Calculated properties

Crystal	Symmetry	System	expt.	Method	Theoretical band gap [eV]
hexagonal diamond Si	-	-	band gap 1.2 eV (4-layer polytype, optical transmission)	GGA-PBE	0.5
(1 0 0)-oriented monoclinic ordered Mg0.2Zn0.8O surface	C2/m	film 17.4 angstroms in thickness	Mg0.2Zn0.8O (wurtzite, P63mc): band gap 3.58 eV (film, 300 K, UV-Vis transmittance and reflectance)	HSEsol	1.2
(1 1 0)-oriented B1 NaCl surface	-	film 8.0 angstroms in thickness	bulk NaCl (Fm-3m): band gap 8.8 eV (single crystal, approximate, from Wannier-Mott exciton series limit)	r²SCAN	5.1
rhombohedral BiI3	R-3	sheet, 1 layer	BiI3 (6-layer polytype, R-3): band gap 2.8 eV (film, 1 layer, scanning tunnelling spectroscopy)	HSE06@PBE	3.3
monoclinic Cd3Hg2S2Te3	Cm	-	-	PBE+D3(BJ)	0.0
Ba4Ge2Se4Te3S	Pm	-	-	r²SCAN	1.4
(11-20)-oriented hexagonal Lu surface	P63/mmc	film 8.8 angstroms in thickness	bulk Lu (P63/mmc): band gap 0 eV (a metal, no gap)	GGA-PBEsol	0.0
sphalerite (ZnS)	-	(1 1 0) surface, film 5.7 angstroms in thickness	bulk ZnS (zincblende, F-43m): band gap 3.54 eV (300 K, direct)	GGA-PBEsol	2.3
1T-HfS2	P-3m1	sheet, 3 layers	bulk HfS2 (P-3m1): band gap 1.7 eV	DFT-LDA	0.9
orthorhombic GeSe	-	-	band gap 1.1 eV (orthorhombic, indirect)	GGA-PBEsol	0.6
(1 0 0)-oriented tetragonal CaCo2P2 surface	I4/mmm	film 5.7 angstroms in thickness	-	r²SCAN	0.0
orthorhombic AlInGaPSb2	C2221	-	-	DFT-LDA	0.2
(0 1 0)-oriented orthorhombic Mg2CdZn2Te5 surface	Imm2	film 6.7 angstroms in thickness	-	DFT-LDA	1.9
Cd3ZnSe4	Cm	(010) surface, 10.5 Å film	-	rSCAN	1.9
2H-SnS2	P-3m1	sheet, 1L	SnS2 (P-3m1): band gap 2.27 eV (monolayer)	r2SCAN+rVV10	2.0
rutile GeO2	P42/mnm	(101) surface, 9.7 Å film	bulk GeO2 (rutile, P42/mnm): band gap 4.68 eV (10 K, optical absorption)	HSE06@PBE	3.5
(0 1 0)-oriented orthorhombic Ga3PAs2 surface	Imm2	film 12.0 angstroms in thickness	-	GGA-PBE	1.0
trigonal Pt3Se4Te2	P3m1	sheet, 1L	-	rev-vdW-DF2	0.0
(1 0 0)-oriented orthorhombic Ag3Al surface	Pmmn	film 4.6 angstroms in thickness	-	DFT-LDA	0.0
(0 0 1)-oriented cubic AlN surface	Fm-3m	film 14.2 angstroms in thickness	bulk AlN (P63mc): band gap 6.02 eV (298 K, direct)	HSE06@PBE	4.4
Ga6Te2SeS3	-	sheet	-	HSE06@PBE	2.2
HfNI	R-3m	sheet, 1 layer	-	PBE+D3(BJ)	1.0
Sn2GeSe6	P-31m	sheet, 1 layer	-	HSE06@PBE	1.0
(11-20)-oriented trigonal LaYO3 surface	P3m1	film 5.7 angstroms in thickness	-	HSE06@PBE	3.9
(0 1 0)-oriented orthorhombic AlBN2 surface	Pmc21	film 5.0 angstroms in thickness	-	HSE	3.4
NaTl	-	(001) film, ca. 8 Å thick, outermost sodium exchanged for magnesium	-	GGA-PBEsol	0.0
monoclinic ordered MoS1.5Se0.5	P21/m	sheet, 2-layer	MoS1.5Se0.5 (alloy, P63/mmc): optical gap 1.79 eV (1 layer, photoluminescence)	r²SCAN	1.2
trigonal H2CdO2	P-3m1	sheet, 2-layer	H2CdO2 (P-3m1): band gap 4.45 eV (nanostructure, 40 nm, optical absorption)	HSE06@PBE	3.6
(11-20)-oriented hexagonal RhCo surface	P-6m2	film 7.9 angstroms in thickness	-	LDA (VWN)	0.0
TiSiN2O	Cc	(010) surface, 11.6 Å film	-	HSE	3.1
orthorhombic B3P2N	Cmc21	-	-	GGA-PBE	1.7
monoclinic In2Al2P2SbAs	Pm	-	-	HSE06@PBE	0.9